DFT results

Task: estimate the HSE06@PBE result for a two-dimensional crystal of ordered Sb₂Se₁.₅Te₁.₂₅S₀.₂₅ (under an in-plane biaxial strain of +1%).
Answer: computed smallest direct gap 1.019 eV

Task: estimate the r2SCAN result for cristobalite-like BPO₄ (uniaxially strained by -1.5% along [110]).
Answer: volume 10.4 Å³/atom
Experiment gives unstrained BPO4 (I-4) a volume of 10.38 Å³/atom (diffraction).

Q: What does EAM (force field) give for Zr2Ag (Fmmm) (remark: doubtful: it relaxed to a cell whose proportions differ from the given one's by over 8%)?
A: The volume is 21.4 Å³/atom.
In experiments on Zr2Ag (I4/mmm), the volume is 21.08 Å³/atom (diffraction).

Task: estimate the PBEsol result for TiGeO4 (Cmmm) (at 5 GPa).
Answer: longest distance from O to its first shell of neighbours 1.966 Å and change in volume -2.093 %